At the PBEsol+D3(BJ) level, a neutral missing O atom (v_O) (2-fold site) in post-perovskite MgGeO3 (Cmcm, No. 63) (30-atom host supercell) shows a theoretical width of the largest electronic gap close to EF of 1.751 eV and a theoretical energy of the lowest unoccupied state relative to the highest occupied state of 1.751 eV. In experiments on undoped MgGeO3 (Pbca), the optical gap is 5.68 eV (polycrystal, 295 K, diffuse reflectance).
According to DFT (PBE), cubic CdS (F-43m, No. 216) has a theoretical width of the largest electronic gap close to EF of 1.037 eV and a theoretical energy of the lowest unoccupied state relative to the highest occupied state of 1.037 eV. When CdS (F-43m) is measured, the band gap is 2.42 eV (sphalerite, 298 K).
According to PBE+D3(BJ), InGaSSe (P-6m2, No. 187) has a theoretical width of the largest electronic gap close to EF of 0.617 eV and a theoretical energy of the lowest unoccupied state relative to the highest occupied state of 0.617 eV.
According to rev-vdW-DF2, a neutral Ge-on-Sc antisite in Sc2Ge2Te5 (P-3m1) (36-atom cell) has a theoretical width of the largest electronic gap close to EF of 0.674 eV and a theoretical energy of the lowest unoccupied state relative to the highest occupied state of 0.000 eV.